DFT results

With DFT-HSE06, we obtain for Ta2PbO6 in Pmma a calculated VBM–CBM gap of 3.69 eV.
In the lab, unstrained GeSe2 (amorphous) shows an optical gap of 2.2 eV (optical absorption). Calculations on GeSe2 in I-42d (+2.4% biaxial strain in the (001) plane) with DFT-HSE06 yield a calculated VBM–CBM gap of 2.70 eV.
With r2SCANh, we obtain for Zn2Pb4S3Te3 in P3m1 (at 3 GPa) a calculated VBM–CBM gap of 1.06 eV.
Calculations on V2OH2F2 in C2/c (+3.6% shear strain between [010] and [001]) with DFT-HSE06 yield a calculated VBM–CBM gap of 2.78 eV.
Calculations on CrLi2RbO4 in I-42m (spins ferromagnetic) with LDA+U yield a calculated VBM–CBM gap of 1.15 eV.
Experiment gives NbO2 (I41/a) a band gap of 0.88 eV. With r2SCAN+D3(BJ), we obtain for NbO2 in P63/mmc a calculated VBM–CBM gap of 0.00 eV.
As measured, CdSiAs2 (chalcopyrite, I-42d) has a band gap of 1.6 eV (298 K). With MS-B86bl, we obtain for CdSiAs2 in Cm a calculated VBM–CBM gap of 0.00 eV.
With DFT-r2SCAN, we obtain for TaZr2Ru4Ge2Si2 in Immm a calculated VBM–CBM gap of 0.00 eV.
Experimentally, BN (R3m) has an optical gap of 5.95 eV (3-layer polytype, 8 K, micro-photoluminescence). Calculations on r-BN with DFT (LDA) yield a calculated VBM–CBM gap of 3.98 eV.
Calculations on Co3Pd in P63/mmc (spins alternating (0001) planes) with PBEsol+SOC yield a calculated VBM–CBM gap of 0.00 eV.
With rVV10, we obtain for Sn4SSe6Te in P3m1 (+3% uniaxial strain along [11-20]) a calculated VBM–CBM gap of 0.00 eV.
Calculations on Ru4Si3Ge in R3 (-2.4% uniaxial strain along [1-100]) with TASK yield a calculated VBM–CBM gap of 0.15 eV.
With HSEsol, we obtain for Cu2Gd in Imma (+1.5% biaxial strain in the (001) plane) a calculated VBM–CBM gap of 0.00 eV.
Calculations on Al2BiLaO6 in P4/mmm with DFT-HSE06 yield a calculated VBM–CBM gap of 4.31 eV.
With DFT-HSE06, we obtain for SnHg4S4Te in R3m a calculated VBM–CBM gap of 0.00 eV.
In experiments on unstrained Cr3Ge (A15, Pm-3n), the band gap is 0 eV (a metal, no gap). With DFT-HSE06, we obtain for Cr3Ge in Fm-3m (-0.5% biaxial strain in the (111) plane) a calculated VBM–CBM gap of 0.00 eV.
Calculations on HgK2SiTe4 in I-42m (+0.75% uniaxial strain along [001]) with DFT-HSE06 yield a calculated VBM–CBM gap of 1.59 eV.
Calculations on Cd4MgSTe4 in R3m with GW (G0W0@r2SCAN) yield a calculated VBM–CBM gap of 1.34 eV.
Calculations on LuYH2O2S2 in Pm (+1.2% biaxial strain in the (001) plane) with DFT-PBEsol yield a calculated VBM–CBM gap of 2.58 eV.
Experiment gives unstrained MgSe (zinc blende, F-43m) a band gap of 4.05 eV (300 K). Calculations on zincblende MgSe in F-43m (-1.5% biaxial strain in the (001) plane) with DFT-r2SCAN yield a calculated VBM–CBM gap of 3.35 eV.
Calculations on Pb2ZnCdCs4 in C2/m with revM06 yield a calculated VBM–CBM gap of 1.50 eV.
Calculations on SnAgPd2 in Pmmm with DFT-r2SCAN yield a calculated VBM–CBM gap of 0.00 eV.
Calculations on Ni2CoRuSi8 in R-3m (at 12 GPa) with HISS yield a calculated VBM–CBM gap of 0.00 eV.
As measured, HgTe (F-43m) at ambient pressure has a band gap of 0.0 eV (300 K). Calculations on HgTe in P63/mmc (at 4 GPa) with revTPSS yield a calculated VBM–CBM gap of 0.00 eV.
Calculations on C6H7FO3 in P1 with TPSSh yield a calculated VBM–CBM gap of 6.38 eV.
With HSEsol, we obtain for Zn6W in Fm-3m a calculated VBM–CBM gap of 0.00 eV.
Calculations on Ca4SbBr5 in C2/m (+3% uniaxial strain along [010]) with DFT-HSE06 yield a calculated VBM–CBM gap of 2.39 eV.
With HISS, we obtain for COS in R3m (at 2 GPa) a calculated VBM–CBM gap of 6.30 eV.
Calculations on Mo2S3 in P21/m with DFT (LDA) yield a calculated VBM–CBM gap of 0.00 eV.
Calculations on Sn3ZnPb2S6 in C2/m (on the lattice of Pb2CdSn3S6) with DFT-HSE06 yield a calculated VBM–CBM gap of 0.79 eV.
Calculations on Pt3CrS8 in C2/m with BEEF-vdW yield a calculated VBM–CBM gap of 0.00 eV.
With OFR2, we obtain for AlGa6Hg in P4/mmm (at 10 GPa) a calculated VBM–CBM gap of 0.00 eV.